Simulation summary

r2SCAN+rVV10 run on In₂C₃N₆ (space group C2/m, no. 12) finished: magnetic moment = 0.00 μB per atom
GGA-PBEsol run on Ru₂Tm₃La₂ (space group C2/c, no. 15) (remark: 4f moments left out) finished: magnetic moment = 0.00 μB per atom
r2SCAN meta-GGA run on Al₂AuAgCu₂Ni (space group P4/nmm, no. 129) finished: magnetic moment = 0.00 μB per atom
r2SCAN meta-GGA run on Ni₈Tb₃CsAs₈ (space group P4/mmm, no. 123) (remark: 4f moments left out) finished: magnetic moment = 0.00 μB per atom
r2SCAN+D4 run on W₁₂Po₂Se₁₁S₁₁ (space group Cm, no. 8) finished: magnetic moment = 0.00 μB per atom
r2SCAN+rVV10 run on Ga₂La₄AsN₅ (space group C2/c, no. 15) finished: magnetic moment = 0.00 μB per atom
r2SCAN meta-GGA run on beta-ZnOHCl finished: magnetic moment = 0.00 μB per atom
r2SCAN meta-GGA run on OsSc₆NaBr₁₂ (space group R3̄, no. 148) finished: magnetic moment = 0.00 μB per atom
HSE06 hybrid DFT run on YBiW2N6 (space group R3) finished: magnetic moment = 0.00 μB per atom
HSE06 hybrid DFT run on Zn₅Mg₂O₇ (space group Cc, no. 9) finished: magnetic moment = 0.00 μB per atom
r2SCAN meta-GGA run on InTa₂Sc₃B₈Sb (space group P3m1, no. 156) finished: magnetic moment = 0.00 μB per atom
r2SCAN meta-GGA run on WTa₃In₃RbO₁₂ (space group R3̄m, no. 166) finished: magnetic moment = 0.00 μB per atom
r2SCAN+rVV10 run on Bi₂CaSrNa₆O₁₀ (space group C2, no. 5) finished: magnetic moment = 0.00 μB per atom
r2SCAN meta-GGA run on Ge₂MoN₄ (space group P6₃/mmc, no. 194) finished: magnetic moment = 0.00 μB per atom
r2SCAN+rVV10 run on BiK₂RbSe₃ (space group P2₁3, no. 198) finished: magnetic moment = 0.00 μB per atom
r2SCAN meta-GGA run on Gd₃O(CO₃)₃(OH) (space group P31c, no. 159) (remark: the magnetic order is undecided) finished: magnetic moment = 0.00 μB per atom
r2SCAN+rVV10 run on RbHf₄B₂BiSe₂ (space group P6₃/mmc, no. 194) finished: magnetic moment = 0.00 μB per atom
HSE06 hybrid DFT run on BaCaAgIO6 (space group Cm) finished: magnetic moment = 0.00 μB per atom
r2SCAN+rVV10 run on Tl4TiS4 (space group P21/m) finished: magnetic moment = 0.00 μB per atom
r2SCAN meta-GGA run on Ni₂Fe (space group P3̄m1, no. 164) finished: magnetic moment = 1.41 μB per atom; vs experimental value: Ni2Fe (alloy, Fm-3m): saturation moment per atom = 1.444 μB (2 K, SQUID)
r2SCAN+rVV10 run on CsZr3N4 (space group R-3m) finished: magnetic moment = 0.00 μB per atom
r2SCAN meta-GGA run on AuPtRu₃Ti₃ (space group P2/m, no. 10) finished: magnetic moment = 0.00 μB per atom
r2SCAN meta-GGA run on Ta₆UPtLa₈O₃₂ (space group P1, no. 1) finished: magnetic moment = 0.00 μB per atom
r2SCAN meta-GGA run on Na₂SrGeSb₂P₆O₂₄ (space group C2/c, no. 15) finished: magnetic moment = 0.00 μB per atom
r2SCAN meta-GGA run on Cu₄AcNd₃O₁₂ (space group Im3̄, no. 204) (remark: 4f moments left out) finished: magnetic moment = 0.00 μB per atom
r2SCAN+rVV10 run on Ga₂Cu₉Pt₃IrNi (space group Pm, no. 6) finished: magnetic moment = 0.00 μB per atom
r2SCAN+rVV10 run on SnSrTe₂ (space group R3̄m, no. 166) finished: magnetic moment = 0.00 μB per atom
r2SCAN meta-GGA run on BaCu2O4 (space group Cmmm) finished: magnetic moment = 0.00 μB per atom
r2SCAN meta-GGA run on ScAu2In (space group Fm-3m) finished: magnetic moment = 0.00 μB per atom
r2SCAN meta-GGA run on Ir10BeZn9 (space group Cm) finished: magnetic moment = 0.00 μB per atom
r2SCAN meta-GGA run on Zr₈PtAs₄Te₈ (space group R3̄m, no. 166) finished: magnetic moment = 0.00 μB per atom
HSE06 hybrid DFT run on TlLa15In15RhO48 (space group P1) finished: magnetic moment = 0.00 μB per atom